With HSE06@PBE, we obtain for trigonal Al2GaN3 in P3m1, #156 a theoretical bandgap energy of 4.5 eV. As measured, Al2GaN3 (alloy, P63mc) has a band gap of 4.87 eV (film, optical transmittance and reflectance).